Calculated properties

PBEsol+SOC predicts that CsCl-type CoSi (Pm-3m) (-1% uniaxial strain along [111]) has a net spin moment of 0.2 μ_B/atom.

HISS predicts that Np$_2$Se$_5$ (neptunium selenide) (P4$_2$/nmc, tetragonal) (remark: doubtful: the k-mesh, or the interpolation on it, may be too coarse) has a largest atomic spin magnetic moment of 3.681 μB.

r2SCAN predicts that Ru11Si5 (Pm-3m) (on the lattice of Fe11Si5) has a Hill-averaged Poisson ratio of 0.420.

TASK predicts that tetragonal PbTiO3 (P4mm) (+2.25% shear strain between [110] and [001]) has a harmonic average of the effective mass of holes over crystal directions of 0.628 m_e.

GLLB-SC gives CdCa$_2$PSb (Cmc2$_1$, orthorhombic) (+0.5% strain applied along the [100] axis) a calculated direct band gap of 1.543 eV.

HSE06 predicts that a two-dimensional crystal of MgSnSSe (under an in-plane biaxial strain of +1.5%) has a calculated direct band gap of 2.249 eV.

MGGAC gives Sc$_2$STe$_2$ (R$\bar{3}$m, rhombohedral) ((0001) plane strained biaxially by -0.8%) a calculated direct band gap of 1.203 eV.

r²SCAN+D3(BJ) predicts that LiCoCl3 (Cmc21) (spins ferromagnetic) has an atomic volume of 21 A^3/atom.

r2SCAN predicts that Ba3CaTi4O10 (I4/mmm) (on the lattice of Ba3EuTi4O10) (remark: doubtful: the cells may be in different spin or electronic states, so their differences needn't come from the stated change) has a single-crystal elastic constant C33 of 158.6 GPa and a single-crystal elastic constant C44 of 66.00 GPa.

MACE-MPA-0 (machine-learned potential) predicts that PtAuIn$_3$ intermetallic (P2/m, monoclinic) has a K$_0$ of 74 GPa.

MACE-MPA-0 (machine-learned potential) gives HfCo$_2$NiSi$_5$ (hafnium cobalt nickel silicide) (P3m1, trigonal) (+1.6% strain applied along the [0001] axis) an energy difference ΔE with respect to the unstrained lattice of 1.899 meV per atom and a longitudinal stress in uniaxial tension (+) or compression (−) of 2.625 GPa.

HSE06 gives AlGa$_3$N$_3$P (Imm2, orthorhombic) (ordered Cm structure with 42% unlike-atom pairs) (remark: doubtful: it includes the strain energy of another functional's geometry) a configurational energy (R3m ordering taken as zero) of 24.81 meV per atom.

HSE06+D3 predicts that TeAsI (P2$_1$/m, monoclinic) has a d$_{min}$(As–first shell) of 2.685 angstrom and a first-shell As bond distance (max.) of 3.195 angstrom.

PET-OMat-S (machine-learned potential) predicts that Ga$_3$In$_2$AsSb$_4$ (R3m, rhombohedral) has a lowest optical phonon frequency at Γ (imaginary shown as negative) of 26.67 cm-1.

PBEsol gives Mg$_3$Ni$_2$PdGa$_3$ intermetallic (P$\bar{6}$, hexagonal) (+2% strain applied along the [11$\bar{2}$0] axis) a N(E) within ~0.2 eV of E$_F$ of 0.450 states/eV per atom and a longitudinal stress in uniaxial tension (+) or compression (−) of 2.471 GPa.

LDA gives C$_{32}$H$_{26}$P$_2$O$_4$ (P$\bar{1}$, triclinic) an electron effective mass m* of 2.03 m_e.

LDA gives WSn$_2$O$_6$ (tungsten tin oxide) (P4$_2$/mnm, tetragonal) (remark: doubtful: it includes the strain energy of another functional's geometry) an enthalpy of formation of -2.0 eV/atom.

Experiment gives unstrained SnSe2 (P-3m1) a volume of 25.64 Å³/atom (diffraction). r²SCAN+rVV10 predicts that 1T-SnSe$_2$ ((10$\bar{1}$0) plane strained biaxially by +1.5%) has an atomic volume of 27 A^3/atom.

r²SCAN+D3(BJ) predicts that LaFAt$_2$ (R3m, rhombohedral) has an electron effective mass m* of 1.08 m_e.

HLE17 gives Au$_7$Co intermetallic (Fm$\bar{3}$m, cubic) (same cell size and shape as Ir$_7$Co) a calculated bandgap of 0.0 eV.

rev-vdW-DF2 gives Ga$_2$S$_2$Se (R$\bar{3}$m, rhombohedral) an enthalpy of formation of -0.6 eV/atom.

SOGGA gives Cd5ZnS2Te4 (P3m1) a K$_0$ of 49 GPa.

r2SCAN predicts that PbSnSi$_4$CGe$_5$ (R3, rhombohedral) ((0001) plane strained biaxially by +2.4%) has an atomic volume of 22 A^3/atom.

evGW0@r²SCAN gives MgCd2Zn3Te6 (Cm) (-2.25% biaxial strain in the (010) plane) a calculated direct band gap of 2.164 eV.

PBEsol predicts that CrRh$_2$Te$_4$ (chromium rhodium telluride) (C2/m, monoclinic) ((100) plane strained biaxially by -2%) has an atomic volume of 21 A^3/atom.

r²SCAN+rVV10 predicts that monoclinic Sn2GeZnS4 (Pm, no. 6) has a harmonic average of the effective mass of holes over crystal directions of 0.593 m_e.

PBEsol predicts that Ta$_5$Mn$_3$ intermetallic (P4/mmm, tetragonal) (+2.25% strain applied along the [001] axis) has an atomic volume of 15 A^3/atom.

AM05 predicts that CuZr intermetallic (Pm$\bar{3}$m, cubic) (+4.5% strain applied along the [111] axis) has a N(E) within ~0.2 eV of E$_F$ of 1.394 states/eV per atom and a ⟨v$_F$⟩ of 2.946 10⁵ m/s.

When Fe3Ge (P63/mmc) is measured, the volume is 12.21 Å³/atom (diffraction). AM05 predicts that Fe$_3$Ge (iron germanide) (Fm$\bar{3}$m, cubic) (spin-unpolarized) has an atomic volume of 11 A^3/atom.

r²SCAN+D3(BJ) predicts that C$_8$H$_{28}$F$_6$N$_2$O$_4$V$_2$ (P$\bar{1}$, triclinic) (under an applied pressure of 0.5 GPa) has a net spin moment of 0.0 μ_B/atom.

r2SCAN predicts that Be$_5$Hg$_3$S$_7$Se (P3m1, trigonal) has an electron effective mass m* of 0.27 m_e.

PBEsol predicts that GaInAsSb (P4/mmm, tetragonal) has an atomic volume of 23 A^3/atom.